How well do first-principles methods describe LaRu2Al2B (P4/mmm)?

Lattice constant a. Calculations give 4.214 Å with r2SCAN meta-GGA, 4.185 Å with DFT (PBEsol) and 4.225 Å with DFT (PBE). Experiment gives 4.21 Å (295 K, diffraction).

Volume. Calculations give 16.56 Å³/atom with OFR2, 16.76 Å³/atom with PET-MAD-S 1.6 (machine-learned potential), 16.98 Å³/atom with BEEF-vdW, 16.56 Å³/atom with SCAN, 16.8 Å³/atom with r2SCAN meta-GGA, 16.88 Å³/atom with PET-OMat-S (machine-learned potential), 16.42 Å³/atom with DFT (PBEsol), 16.58 Å³/atom with HSE06 hybrid DFT, 16.9 Å³/atom with DFT (PBE), 16.67 Å³/atom with r2SCAN+rVV10, 16.5 Å³/atom with HISS and 17.08 Å³/atom with optB88-vdW. Experiment gives 16.73 Å³/atom (295 K, diffraction).

Lattice constant c. Calculations give 5.623 Å with DFT (PBEsol), 5.678 Å with DFT (PBE) and 5.675 Å with r2SCAN meta-GGA. Experiment gives 5.661 Å (295 K, diffraction).